DFT results

TaIrNi (P63/mmc) by PBEsol+DMFT -> largest long-lived d-shell local moment in the paramagnetic state 0.005 Bohr magnetons, highest instantaneous on-site magnetic moment of the d electrons 1.039 Bohr magnetons, m*/m_band 1.045
Ti₂Ta₂CN₃ (P3m1), constrained to the Ta₂W₂CN₃ lattice by HSE06 hybrid DFT -> calculated band gap 0.00 eV
Au3Si (I4/mcm) by PET-OMAD-S (machine-learned potential) -> volume per atom 16.5 Å^3/atom
NiCo₅Pd₂Ge₄ (Fmm2) by r2SCAN meta-GGA -> D(E) averaged from about 0.4 eV below to about 0.4 eV above E_F 0.492 states/eV per atom, spin polarization around the Fermi energy -47.85 %, maximum site-projected spin moment 1.666 Bohr magnetons
Sn₄Pd (Ccce), constrained to the AuSn₄ lattice by GGA-PBEsol -> lowest optical phonon frequency at Γ (imaginary shown as negative) 41.28 cm^-1
Ti6CN5 (P-6m2) by HSE06 hybrid DFT -> calculated band gap 0.00 eV
D022 TaAl3 (I4/mmm) by EAM (force field) -> volume per atom 16.8 Å^3/atom; vs experiment: volume = 15.75 Å³/atom (293 K, diffraction)
NaBiSn2O6 (R3) by GGA-PBEsol -> static relative permittivity 19.2
ZnNb₃ (Pm-3n) by HSEsol -> D(E) averaged from about 0.2 eV below to about 0.2 eV above E_F 0.757 states/eV per atom
ZnPtAgTa (I-4m2), constrained to the TaRhPtZn lattice by r2SCAN meta-GGA -> D(E) averaged from about 0.2 eV below to about 0.2 eV above E_F 0.310 states/eV per atom, ⟨v_F⟩ 3.082 10⁵ m/s
Cu₃Mg₂Ca (P4/mmm) by HSE12 -> D(E) averaged from about 0.2 eV below to about 0.2 eV above E_F 0.305 states/eV per atom
zinc peroxide (ZnO₂) (Pa-3), (001) in-plane biaxial strain of -3% by r2SCAN meta-GGA -> static relative permittivity 9.9